Simulation summary

When Ti5GeSi2(211) [I4/mcm, #140] is calculated with r2SCAN, the surface energy γ is 2.15 J/m².
Measurements on GaLiGe2Se6 (Fdd2) find a band gap of 2.64 eV. When GaLiGe2Se6 [Cc, #9] is calculated with HSE06, the calculated energy gap is 2.38 eV.
When ZnRh3Mg4 [I4/mmm, #139] is calculated with r2SCAN, the formation energy is -0.46 eV per atom.
We ran DD-r²SCANH with spin-orbit coupling on rhombohedral perovskite GaLaO3 and found that its DD-r2SCANH minimum direct gap minus fundamental gap is 0.12 eV.
Experimentally, Au2Ca (Imma) has a volume of 21.88 Å³/atom (diffraction). When Au2Ca [Imma, #74] (compare: elements) is calculated with LDA, the LDA equilibrium volume is 20.92 A^3/atom and the LDA formation energy is -0.715 eV per atom.
When GaAl7Te16O44 [P1] is calculated with r²SCANh, the net magnetization is 0.00 μB/atom.
We ran r2SCAN on Ag2Sr5O8 [I4/mmm, #139] and found that its depth of the hole polaron level is 0.81 eV and its self-trapping energy EST of a hole is 0.307 eV.
When AlZnTm [P6_3/mmc, #194] is calculated with r2SCAN (remark: 4f moments left out), the net magnetization is 0.00 μB/atom.
When Cr3Nb5Se20 [Pm] is calculated with r²SCAN+rVV10, the E_exfol is 25.65 meV/Å^2.
We ran DD-r²SCANH with spin-orbit coupling on Na2GeS3 [P2_1/c, #14] and found that its DD-r2SCANH minimum direct gap minus fundamental gap is 0.00 eV.
When PdSm2O4 [Cmce, #64] is calculated with HSE06, the mass per unit volume is 8.06 g cm⁻³ and the signed distance to the hull of all other phases (positive above) is 16 meV atom⁻¹.
We ran r2SCAN on VTaO5 [Pnma, #62] and found that its formation energy is -2.84 eV per atom.
We ran r²SCAN+rVV10 on CuGa3As2Te2 [C2] (elements: metals) and found that its minimum anti-site pair energy is 0.20 eV.
When In4La9(001) [I4/m, #87] is calculated with r2SCAN, the surface energy γ is 0.82 J/m².
We ran r²SCAN+D4 on BiOS(001) [I4/mmm, #139] (remark: may be polar) and found that its surface energy γ is 0.66 J/m².
We ran r2SCAN on WV7Sr32N32 [P1, #1] and found that its shear modulus μ is 34 GPa and its Young modulus is 88 GPa.
When VYO3 (Pnma) is measured, the ordered moment is 1.72 μB (low-temperature perovskite phase (below 75 K), single crystal, for V, neutron diffraction magnetic refinement). We ran r²SCAN+U on perovskite VYO3 [Pnma, #62] and found that its largest atom-resolved magnetic moment is 1.47 μB, its magnetization is 0.00 T and its energy change from FM to the most stable non-FM ordering is -26.7 meV per magnetic atom.
When Pm3Ag2 [P4/mmm] is calculated with r2SCAN, the bulk modulus is 52 GPa.
We ran r2SCAN on HgAg2SiSe4(001) [I-4, #82] (remark: may be polar) and found that its surface energy γ is 0.32 J/m².
We ran r2SCAN on RaAg2S2 [I41/amd] (remark: with most of the surface rearranged) and found that its {001} Wulff area fraction is 2 %.
When BaK4I6 [Cmcm, #63] is calculated with HSE06, the calculated energy gap is 4.61 eV.
When LiYGa4 [P-6m2] is calculated with r²SCAN+rVV10, the bulk modulus is 71 GPa.
When ZnLa2O4 [Pnma, #62] is calculated with r²SCANh, the net magnetization is 0.00 μB/atom.
We ran r2SCAN on BiSrO3(0001) [R3, #146] and found that its surface energy γ is 0.79 J/m².